Calculated properties

Within DFT (r2SCAN), NbMoCo2Si2 (No. 31) is found to have a density of 7.870 g/cm³, a mean distance to the nearest neighbour of 2.362 Å, a lattice constant a of 3.585 Å, a lattice constant b of 6.138 Å, a lattice constant c of 6.959 Å and a mean distance from Nb to its 11 nearest neighbours of 2.712 Å.
TiAg4Al (No. 65) was studied in DFT (r2SCAN), where its density equals 8.482 g/cm³, its mean distance to the nearest neighbour equals 2.768 Å, its lattice constant a equals 4.699 Å, its lattice constant b equals 8.986 Å, its lattice constant c equals 4.695 Å and its mean distance from Ag to its 14 nearest neighbours equals 2.971 Å.
V4TiNbGa4 (No. 83) was studied in DFT (r2SCAN), where its density equals 7.003 g/cm³, its mean distance to the nearest neighbour equals 2.504 Å, its lattice constant a equals 6.751 Å, its lattice constant c equals 3.244 Å, its mean distance from Nb to its 14 nearest neighbours equals 2.912 Å and its mean distance from Ti to its 14 nearest neighbours equals 2.936 Å.
Within hybrid DFT (HSE06), ordered La3MnIn0.5Ga0.5S7 (No. 143) (remark: not the ground state) is found to have a density of 4.636 g/cm³, a mean distance to the nearest neighbour of 2.554 Å, a lattice constant a of 10.21 Å, a lattice constant c of 6.256 Å, a mean distance from Ga to its 4 nearest neighbours of 2.281 Å and a mean distance from In to its 4 nearest neighbours of 2.440 Å.
Within DFT (r2SCAN), Co8Mn3AlGa4 (No. 221) is found to have a density of 8.487 g/cm³, a mean distance to the nearest neighbour of 2.460 Å, a lattice constant a of 5.691 Å, a mean distance from Mn to its 8 nearest neighbours of 2.468 Å and a mean distance from Al to its 8 nearest neighbours of 2.455 Å.
NiPdZn10 (No. 44) was studied in DFT (r2SCAN), where its density equals 8.401 g/cm³, its mean distance to the nearest neighbour equals 2.599 Å, its lattice constant a equals 8.143 Å, its lattice constant b equals 8.517 Å, its lattice constant c equals 4.667 Å and its mean distance from Pd to its 12 nearest neighbours equals 2.693 Å.
GaGeS3 (P-31m) was studied in HSE06+D3, where its density equals 3.781 g/cm³, its mean distance to the nearest neighbour equals 2.272 Å, its lattice constant a equals 6.050 Å and its mean distance from Ga to its 6 nearest neighbours equals 2.499 Å.
Cs2YbBr4 (No. 139) was studied in DFT (r2SCAN), where its density equals 4.425 g/cm³, its mean distance to the nearest neighbour equals 3.050 Å, its lattice constant a equals 5.613 Å, its lattice constant c equals 18.07 Å and its mean distance from Br to its nearest neighbour equals 2.830 Å.
Within DFT (r2SCAN), Co4ZrNbGe4 (Cmmm) is found to have a density of 8.413 g/cm³, a mean distance to the nearest neighbour of 2.400 Å, a lattice constant a of 5.284 Å, a lattice constant b of 10.04 Å, a lattice constant c of 5.286 Å and a mean distance from Zr to its 16 nearest neighbours of 3.021 Å.
YSi (Cmcm) was studied in DFT (r2SCAN), where its density equals 4.453 g/cm³, its mean distance to the nearest neighbour equals 2.710 Å, its lattice constant a equals 4.309 Å, its lattice constant b equals 12.80 Å, its lattice constant c equals 6.325 Å and its mean distance from Y to its 6 nearest neighbours equals 2.994 Å. In experiments on YSi (BCr type, Cmcm), the density is 4.54 g/cm³.
ZrFe2OsB2 (Cmmm) was studied in DFT (PBEsol), where its density equals 10.32 g/cm³, its mean distance to the nearest neighbour equals 2.217 Å, its lattice constant a equals 4.930 Å, its lattice constant b equals 8.978 Å, its lattice constant c equals 3.016 Å and its mean distance from Fe to its 4 nearest neighbours equals 2.057 Å.
Ba4AlInSn2As2 (Pm) was studied in DFT (r2SCAN), where its density equals 4.789 g/cm³, its mean distance to the nearest neighbour equals 2.833 Å, its lattice constant a equals 8.150 Å, its lattice constant b equals 4.705 Å, its lattice constant c equals 10.20 Å and its β of the conventional cell equals 107.1 °.
Within DFT (r2SCAN), TaTi2Cr3P3 (No. 38) is found to have a density of 7.582 g/cm³, a mean distance to the nearest neighbour of 2.394 Å, a lattice constant a of 3.243 Å, a lattice constant b of 11.05 Å, a lattice constant c of 6.422 Å and a mean distance from Ta to its 11 nearest neighbours of 2.677 Å.
TaMo3C4 (Pm-3m) was studied in DFT (r2SCAN), where its density equals 10.13 g/cm³, its mean distance to the nearest neighbour equals 2.196 Å, its lattice constant a equals 4.393 Å, its mean distance from Ta to its 6 nearest neighbours equals 2.196 Å and its mean distance from Mo to its 6 nearest neighbours equals 2.196 Å.
Within DFT (PBEsol), CsLiTeBr2Cl4 (No. 5) is found to have a density of 3.123 g/cm³, a mean distance to the nearest neighbour of 2.656 Å, a lattice constant a of 6.794 Å, a lattice constant b of 11.46 Å, a lattice constant c of 7.789 Å and a β of the conventional cell of 93.38 °.
Ta2TiW3Mo10 (Pmmm) was studied in DFT (r2SCAN), where its density equals 12.53 g/cm³, its mean distance to the nearest neighbour equals 2.736 Å, its lattice constant a equals 6.337 Å, its lattice constant b equals 6.338 Å, its lattice constant c equals 6.338 Å and its mean distance from W to its 8 nearest neighbours equals 2.739 Å.
Within hybrid DFT (HSE06), ordered Zr0.25Ti0.75O2 (No. 8) is found to have a density of 4.002 g/cm³, a mean distance to the nearest neighbour of 1.872 Å, a lattice constant a of 12.48 Å, a lattice constant b of 3.794 Å, a lattice constant c of 6.654 Å and a β of the conventional cell of 107.1 °.
Zr4CoNi3Ge4 (No. 121) was studied in DFT (PBEsol), where its density equals 8.018 g/cm³, its mean distance to the nearest neighbour equals 2.530 Å, its lattice constant a equals 5.363 Å, its lattice constant c equals 12.82 Å, its mean distance from Co to its 12 nearest neighbours equals 2.641 Å and its mean distance from Ni to its 12 nearest neighbours equals 2.644 Å.
Cs2CuMnI5Cl (No. 42) was studied in DFT (r2SCAN), where its density equals 4.523 g/cm³, its mean distance to the nearest neighbour equals 2.821 Å, its lattice constant a equals 11.27 Å, its lattice constant b equals 11.88 Å, its lattice constant c equals 11.56 Å and its mean distance from Cl to its nearest neighbour equals 2.277 Å.
ordered Zr0.5Ti0.5CoGe (No. 31) was studied in DFT (r2SCAN), where its density equals 7.675 g/cm³, its mean distance to the nearest neighbour equals 2.465 Å, its lattice constant a equals 3.859 Å, its lattice constant b equals 6.391 Å, its lattice constant c equals 7.058 Å and its mean distance from Zr to its 16 nearest neighbours equals 2.985 Å.
CrMn3Ni2 (No. 38) was studied in DFT (PBEsol), where its density equals 8.875 g/cm³, its mean distance to the nearest neighbour equals 2.416 Å, its lattice constant a equals 4.002 Å, its lattice constant b equals 2.421 Å, its lattice constant c equals 12.91 Å and its mean distance from Ni to its 12 nearest neighbours equals 2.453 Å.
spinel Sn3N4 (Fd-3m) was studied in DFT (r2SCAN), where its density equals 7.396 g/cm³, its mean distance to the nearest neighbour equals 2.123 Å, its lattice constant a equals 9.046 Å and its mean distance from Sn to its 4 nearest neighbours equals 2.155 Å. In experiments on it, the density is 7.42 g/cm³ (γ, spinel) and a = 9.037 Å (powder, neutron diffraction).
Within DFT (r2SCAN), AgCd2BSe4 (No. 82) is found to have a density of 5.730 g/cm³, a mean distance to the nearest neighbour of 2.300 Å, a lattice constant a of 5.779 Å, a lattice constant c of 11.44 Å and a mean distance from Cd to its 4 nearest neighbours of 2.678 Å.
Within DFT (PBEsol), MgBe3C4N8 (No. 23) is found to have a density of 2.116 g/cm³, a mean distance to the nearest neighbour of 1.376 Å, a lattice constant a of 4.337 Å, a lattice constant b of 8.725 Å, a lattice constant c of 8.768 Å and a mean distance from Be to its 4 nearest neighbours of 1.735 Å.